First-principles data

Task: estimate the r²SCAN result for La2OsIrSi4 (Amm2).
Answer: volume 19 Å3/atom

Task: estimate the PBEsol+DMFT result for MnTe2 (Cmce) (+1.6% biaxial strain in the (001) plane, other dimensions held).
Answer: maximum long-time d-shell magnetic moment in the paramagnetic phase 3.132 μB and maximum instantaneous local moment of a d shell 3.359 μB

Task: estimate the LDA result for BaCdO₂ (No. 129).
Answer: 50th-percentile optical transition energy 6.290 eV

Q: What does PBEsol give for CrAl12 (Im-3)?
A: The a-axis lattice constant is 7.458 angstrom, the mass density is 3.009 g/cm³ and the avg. NN distance rNN is 2.657 angstrom.

Q: What does HSE06 give for ordered MgYRh₂Sn₀.₅Si₁.₅ (No. 12) (P1̄ ordering, 46% unlike pairs) (remark: doubtful: it includes the strain energy of another functional's geometry)?
A: The total-energy difference E − E(ordered Cm) is -6.647 meV/atom.

Q: What does PBEsol give for stannite Cu2ZnGeS4 (I-42m) (+1% uniaxial strain along [001])?
A: The lowest photon energy hν with α ≥ 10 μm⁻¹ is 1.448 eV, the reflectivity R(λ = 589 nm) is 26.86 %, the refractive index n (λ = 589 nm) is 2.958, the extinction coefficient at 589 nm is 0.716, the refractive index n (λ = 193 nm) is 2.397 and the extinction coefficient at 193 nm is 2.002.
In the lab, unstrained Cu2ZnGeS4 (I-4) shows a refractive index of 2.65 (at 886 nm, variable-angle spectroscopic ellipsometry).

Task: estimate the PET-OMAD-S (machine-learned potential) result for CaAuIn (No. 62) (P = 1 GPa).
Answer: volume 23 Å3/atom
In experiments on CaAuIn (Pnma) at ambient pressure, the volume is 23.72 Å³/atom (diffraction).

Q: What does r2SCAN+D3(BJ) give for Sb2SSe2 (P-3m1)?
A: The mass density is 5.452 g/cm³, the avg. NN distance rNN is 2.799 angstrom, the a-axis lattice constant is 3.971 angstrom, the unit cell dimension c is 9.669 angstrom and the ⟨dNN⟩ (Sb site, 6-fold coordination) is 2.832 angstrom.

Q: What does PBEsol give for MgAgAs-type LuNiSb?
A: The Voigt–Reuss–Hill shear modulus is 68.46 GPa, the modulus of elasticity (Hill average) is 169.8 GPa, the C11 is 214.7 GPa, the C12 is 55.77 GPa and the C44 is 61.96 GPa.

Task: estimate the B1WC result for MgAl₂Se₄ (No. 46) (atomic ordering with C2 symmetry) (remark: doubtful: it includes the strain energy of another functional's geometry).
Answer: total-energy difference E − E(ordered P4̄2m) 30.02 meV/atom

Q: What does OFR2 give for Sn2ZrS4Te2 (P-3m1) (at 8 GPa)?
A: The DOS within ~0.2 eV of EF is 0.314 states/eV per atom.

Task: estimate the LAK result for alpha-SnS (No. 62) (under biaxial strain of +1.6% in the (001) plane, other dimensions fixed).
Answer: calculated minimum direct energy gap 1.864 eV
Experiment gives unstrained SnS (orthorhombic alpha, Pnma) a smallest direct gap of 1.5 eV.

Q: What does HSE06 give for Rh₃Ni₃Cu (No. 8) (remark: doubtful: it includes the strain energy of another functional's geometry)?
A: The formation enthalpy is -0.1 eV atom⁻¹.

Q: What does PBEsol give for AuIF₆ (No. 71)?
A: The volume is 21 Å3/atom.

Task: estimate the AM05 result for CaMgZn₂Al₂ (No. 164).
Answer: DOS within ~0.2 eV of EF 0.389 states/eV per atom

Q: What does PBEsol give for Au₆InSn (No. 65)?
A: The volume is 19 Å3/atom.

Task: estimate the LAK result for PbCdF₄ (No. 12) (same cell size and shape as PbCuF₄).
Answer: orientationally averaged effective hole mass (harmonic average) 3.922 m₀

Task: estimate the LDA result for In₄GaB₂N₇ (No. 44).
Answer: orientationally averaged effective hole mass (harmonic average) 1.001 m₀

Q: What does SOGGA give for LaNiO3 (Imma) (-3% biaxial strain in the (001) plane)?
A: The DOS within ~0.2 eV of EF is 0.305 states/eV per atom, the E_strain is 19.08 meV/atom and the average in-plane normal stress (+ tensile, − compressive) is -9.710 GPa.

Q: What does r²SCAN give for CaNi₂Ga (No. 194)?
A: The volume is 18 Å3/atom.

Q: What does PBEsol give for Sr₃ZrTi₂O₉ (No. 164)?
A: The volume is 13 Å3/atom.

Q: What does HSE12s give for Li₃In (No. 139) (same cell size and shape as Pd₃In)?
A: The C44 is 43.03 GPa.

Task: estimate the r2SCAN+D3(BJ) result for VPtSe₂Te₂ (No. 156).
Answer: DOS within ~0.2 eV of EF 0.498 states/eV per atom, spin polarization near the Fermi level 60.92 % and highest spin moment of any atom 1.838 μB

Task: estimate the PET-OMat-S (machine-learned potential) result for Ag₇Cu (No. 166) (-2% equibiaxial strain in (0001)).
Answer: E_strain 6.798 meV/atom and average in-plane normal stress (+ tensile, − compressive) -3.409 GPa

Q: What does PBEsol give for SrVSbO6 (P-1) (P-1 order with 67% unlike pairs)?
A: The lowest photon energy hν with α ≥ 10 μm⁻¹ is 2.605 eV, the reflectivity R(λ = 589 nm) is 20.45 %, the refractive index n (λ = 589 nm) is 2.647, the extinction coefficient at 589 nm is 0.099 and the refractive index n (λ = 193 nm) is 1.895.

Q: What does PET-OMat-S+D3(BJ) (machine-learned potential) give for double perovskite LiLa₂RuO₆ (under uniaxial strain of -2% in the [100] direction)?
A: The volume is 12 Å3/atom.
Experimentally, unstrained LiLa2RuO6 (P21/c) has a volume of 12.20 Å³/atom (diffraction).

Q: What does r2SCAN+rVV10 give for TiCo₄Pt (No. 216) (remark: doubtful)?
A: The calculated energy gap is 0.0 eV.

Q: What does PET-OMat-S (machine-learned potential) give for Li₂Ba₂AsBi (No. 187)?
A: The formation enthalpy is -0.9 eV atom⁻¹.

Q: What does PET-OMat-S (machine-learned potential) give for MgBeGe₂P₄ (No. 82)?
A: The volume is 20 Å3/atom.

Q: What does r2SCAN+rVV10 give for ordered HfSSe₀.₇₅Te₀.₂₅ (No. 156)?
A: The DOS within ~0.4 eV of EF is 0.186 states/eV per atom.

Q: What does r²SCAN give for ordered RbO₂I₀.₂₅Cl₀.₇₅ (No. 44) (under uniaxial strain of +1% in the [010] direction)?
A: The average electron effective mass is 0.88 m₀.

Task: estimate the vdW-DF3-opt2 result for BaCaGeS₄ (No. 11).
Answer: calculated minimum direct energy gap 2.523 eV